Computed values

Formula & Space group & System & Theory & Remark & Result & measured \\
\hline
ordered Sb$_2$Se$_{0.75}$Te$_{0.25}$ & P3m1 & -2.4% biaxial strain parallel to (0001) & DFT (PBE) & - & strain energy per atom 7.236 meV atom⁻¹; average in-plane stress (tensile positive) -1.682 GPa & - \\
cubic perovskite SrTiO$_3$ & - & under 2 GPa pressure & TPSS & - & computed smallest direct gap 2.486 eV & SrTiO3 (cubic perovskite, Pm-3m) at ambient pressure: smallest direct gap = 3.75 eV (Γ-Γ) \\
ordered CdSe$_{0.375}$Te$_{0.625}$ & Pm & 46% unlike-species pairs, Pm ordering & hybrid DFT (HSE06) & - & computed smallest direct gap 1.146 eV & - \\
C2Si & P3m1 & -1.2% biaxial strain in the (0001) plane & DFT (PBE) & - & strain energy per atom 5.062 meV atom⁻¹; average in-plane stress (tensile positive) -7.564 GPa & - \\
MoSSe & P$\bar{6}$m2 & -2% biaxial strain parallel to (0001) & GW (G₀W₀@PBE) & - & computed smallest direct gap 1.538 eV & - \\
Li$_2$GeMoO$_6$ & R$\bar{3}$ & under 2 GPa pressure & DFT (PBEsol) & - & computed energy band gap 2.41 eV & - \\
ordered Hg$_{0.25}$Zn$_{0.75}$Te & P3m1 & - & DFT (r2SCAN) & - & cell volume per atom 30.1 Å^3/atom & - \\
NbP & P$\bar{6}$m2 & under 2.5 GPa pressure & DFT (PBEsol) & - & cell volume per atom 15.4 Å^3/atom & - \\
2H-WS$_2$ & P6$_3$/mmc & - & GFN1-xTB (tight binding) & doubtful: it relaxed to a cell whose proportions differ from the given one's by over 8%; without LO-TO splitting & ω$_{max}$(Γ) 450 1/cm & highest zone-centre phonon = 438.3 cm⁻¹ (powder, 300 K, infrared reflectance) \\
Na2Sb2TeSe3 & Pm & - & PET-OMat-S (machine-learned potential) & - & cell volume per atom 28.0 Å^3/atom & - \\
NdZnSbO & P4/nmm & +1.5% biaxial strain parallel to (001) & MACE-MPA-0 (machine-learned potential) & - & strain energy per atom 3.634 meV atom⁻¹; average in-plane stress (tensile positive) 1.780 GPa & - \\
AlB2-type YSi$_2$ & - & +3% biaxial strain parallel to (0001) & DFT-LDA & without LO-TO splitting & ω$_{max}$(Γ) 358 1/cm & - \\
NaFeF$_3$ & Cmcm & FM ordering & PBE+U & - & largest on-site spin moment 3.799 μB & NaFeF3 (Pnma): ordered moment = 4.242 μB (for Fe, powder neutron diffraction) \\
AgInBi & Imm2 & under uniaxial strain of +2% in the [010] direction & r2SCAN+rVV10 & - & computed energy band gap 0.00 eV & - \\
Si$_2$VMo$_2$N$_5$ & R3m & under uniaxial strain of -0.75% in the [0001] direction & DFT (PBEsol) & - & electronic DOS in a window of about ±0.2 eV centered on the Fermi energy 0.454 states/eV per atom; strain energy per atom 0.908 meV atom⁻¹; applied uniaxial stress (σ > 0 for tension) -4.378 GPa & - \\
MoPtS$_4$ & P$\bar{6}$m2 & +1.6% strain along [11$\bar{2}$0], no Poisson relaxation & PBE+D3(BJ) & - & electronic DOS in a window of about ±0.2 eV centered on the Fermi energy 0.519 states/eV per atom; strain energy per atom 1.557 meV atom⁻¹; applied uniaxial stress (σ > 0 for tension) 2.088 GPa & - \\